Compound, Symmetry, System, Functional, Result, measured
CsKZnSn, P21/m, "Ge substituting for Sn, 1 in 8", DFT-PBEsol, cell parameter a 6.451 Å; lattice parameter b 6.380 Å; c 7.685 Å; average distance from the impurity site to the 2 nearest atoms 2.395 Å; relative change in mean atomic volume -1.417 %, -
orthorhombic In4Al2P5As, Pmm2, "Pb incorporated on the Al sublattice (Pb_Al) (site 1 of 2), 1-in-4 replacement", DFT-r2SCAN, cell parameter a 4.158 Å; lattice parameter b 4.137 Å; c 17.52 Å; average distance from the impurity site to the 4 nearest atoms 2.725 Å; relative change in mean atomic volume 3.566 %, -
MgCd2Zn3Te6, Pmm2, "Cl substituting for Te (site 3 of 6), 1 in 12", DFT-r2SCAN, cell parameter a 4.477 Å; lattice parameter b 4.512 Å; c 18.90 Å; average distance from the impurity site to the 4 nearest atoms 2.861 Å; relative change in mean atomic volume 0.767 %, -
triclinic Al3As2Sb, P1, "Zn incorporated on the Al sublattice (Zn_Al) (site 4 of 6), 1-in-12 replacement", DFT-r2SCAN, cell parameter a 4.052 Å; lattice parameter b 7.220 Å; c 10.95 Å; average distance from the impurity site to the 4 nearest atoms 2.520 Å; relative change in mean atomic volume -0.575 %, -
tetragonal Li2HgSiSe4, I-42m, -, DFT-r2SCAN, cell parameter a 5.771 Å; c 11.53 Å, -
monoclinic YBiCl6, C2, "S incorporated on the Cl sublattice (S_Cl) (site 2 of 3), 1-in-24 replacement", r2SCAN+D3(BJ), cell parameter a 6.906 Å; lattice parameter b 12.01 Å; c 6.356 Å; average distance from the impurity site to the 2 nearest atoms 2.739 Å; relative change in mean atomic volume -0.474 %, -
hcp Ni, P63/mmc, "substitutional Zn atom (Zn_Ni), 1-in-36 replacement", DFT-r2SCAN, cell parameter a 2.451 Å; c 4.063 Å; average distance from the impurity site to the 12 nearest atoms 2.478 Å; relative change in mean atomic volume 0.393 %, -
tetragonal SrMgPd2Ga, I-4m2, -, DFT-r2SCAN, cell parameter a 4.258 Å; c 11.51 Å, -
Mo2C, -, "(11-20) film, about 10 Å thick", DFT-PBEsol, cell parameter a 5.090 Å; lattice parameter b 5.132 Å; ⟨d_NN⟩ 2.062 Å; vertical height h between the lowest and highest atoms 8.938 Å, -
monoclinic CdHg7Te8, Cm, "Se incorporated on the Te sublattice (Se_Te) (site 3 of 8), 1-in-24 replacement", DFT-r2SCAN, cell parameter a 8.029 Å; lattice parameter b 4.636 Å; c 30.40 Å; average distance from the impurity site to the 4 nearest atoms 2.715 Å; relative change in mean atomic volume -0.730 %, -
monoclinic HfZrAs2S2, C2, "P incorporated on the As sublattice (P_As), 1-in-10 replacement", DFT-r2SCAN, cell parameter a 6.236 Å; lattice parameter b 12.40 Å; c 3.623 Å; average distance from the impurity site to the 6 nearest atoms 2.691 Å; relative change in mean atomic volume -0.715 %, -
cubic TiMn2Sb, Fm-3m, "Bi incorporated on the Sb sublattice (Bi_Sb), 1-in-8 replacement", DFT-PBEsol, cell parameter a 6.010 Å; average distance from the impurity site to the 8 nearest atoms 2.638 Å; relative change in mean atomic volume 0.777 %, -
monoclinic CaGa4O7, C2/c, "B incorporated on the Ga sublattice (B_Ga) (site 2 of 2), 1-in-16 replacement", DFT-HSE06, cell parameter a 13.09 Å; lattice parameter b 9.041 Å; c 5.553 Å; average distance from the impurity site to the 4 nearest atoms 1.511 Å; relative change in mean atomic volume -2.855 %, -
double perovskite LiLa2SbO6, -, -, DFT-HSE06, cell parameter a 5.607 Å; lattice parameter b 5.773 Å; c 9.714 Å; crystal density 6.472 g/cm3; ⟨d_NN⟩ 2.081 Å; cell angle beta (conventional cell) 124.9 deg, "a = 5.62, b = 5.724 Å (powder XRD, on the paper's own axes)"
Rh, Fm-3m, "Mn substituting for Rh, 1 in 27", DFT-r2SCAN, cell parameter a 3.805 Å; average distance from the impurity site to the 12 nearest atoms 2.680 Å; relative change in mean atomic volume -0.029 %, -
SnSi4, C2/m, "Bi substituting for Sn, 25% Bi", DFT-r2SCAN, cell parameter a 13.31 Å; lattice parameter b 4.006 Å; c 9.799 Å; average distance from the impurity site to the 4 nearest atoms 2.701 Å; relative change in mean atomic volume 0.837 %, -